When In3GaAs2Sb2 (space group R3m) (ε_[11-20] = +0.5%, uniaxial) is calculated with vdW-DF-cx, the atomic volume is 30.9 Å^3/atom. When HgZn7SeTe7 (space group Pm) (ε = +2% along [001], all other strain components zero) is calculated with r²SCAN, the conduction-band effective mass is 0.11 mₑ. When Na2HCl (space group R-3m) is calculated with PBEsol, the static k value is 8.9. When SnHfO4 (tin hafnium oxide) (space group Cmmm) is calculated with r²SCAN (remark: doubtful: it includes the strain energy of another functional's geometry), the formation energy from the elements is -2.92 eV atom⁻¹. When NbMoS2Se2 (space group P-6m2) is calculated with GFN1-xTB (tight binding), the atomic volume is 17.8 Å^3/atom. When ZrTi3Co4 (space group P4/mmm) is calculated with PBE, the unit-cell edge length a is 4.265 angstrom and the c-axis lattice parameter is 6.163 angstrom. We ran rev-vdW-DF2 on CdGeO2 (space group P4mm) and found that its lowest zone-center optical phonon frequency (negative if imaginary) is 77.72 1/cm. When CsLaAl2Ge2 (cesium lanthanum aluminum germanide) (space group Pmm2) (+1.2% (001) biaxial strain) is calculated with PBE, the d_max from Al to its first coordination shell is 2.738 angstrom and the (001) out-of-plane strain is -0.762 %. When Zn2SSe (space group R3m) is calculated with PBE (remark: doubtful), the one-third of the trace of the high-frequency dielectric tensor is 6.633 and the n_avg (long-wavelength limit, mean over directions) is 2.575. We ran LDA on Ga3InP4 (gallium indium phosphide) (space group R3m) and found that its conduction-band effective mass is 0.11 mₑ. We ran PBEsol on ZnSiN2 (space group R-3m) (under biaxial strain of -3% in the (0001) plane, other dimensions fixed) and found that its strain energy is 35.09 meV/atom and its average in-plane normal stress (+ tensile, − compressive) is -23.55 GPa. We ran PBE on a two-dimensional (2D) nanosheet of Bi2Te2S (+2% equibiaxial in-plane strain) and found that its IP is 5.63 eV. When LaAlO3 (lanthanum aluminum oxide) (space group P6_3/mmc) is calculated with HSE06, the calculated smallest direct gap is 5.071 eV. Experimentally, LaAlO3 (perovskite, R-3c) has a band gap of 5.6 eV. We ran HSE06 on TiSiO4 (space group P6_3mc) (+1% (0001) biaxial strain) and found that its calculated smallest direct gap is 5.724 eV. When Ta2C (tantalum carbide) (space group Fd-3m) is calculated with PBEsol (remark: doubtful: the average over energy may be far from the value at the Fermi level itself, and can even change the other way), the mean density of states in a window of roughly ±0.4 eV centred on EF is 0.672 states/eV per atom. When trigonal Te (space group P3_121) (ε_[1-100] = +3%, uniaxial) is calculated with r2SCAN+D3(BJ) (remark: without LO-TO splitting), the highest phonon wavenumber at q = 0 (without LO–TO splitting) is 141 1/cm. Experiment gives unstrained Te (crystalline tellurium, P3121) a highest zone-centre phonon of 142 cm⁻¹ (Raman scattering).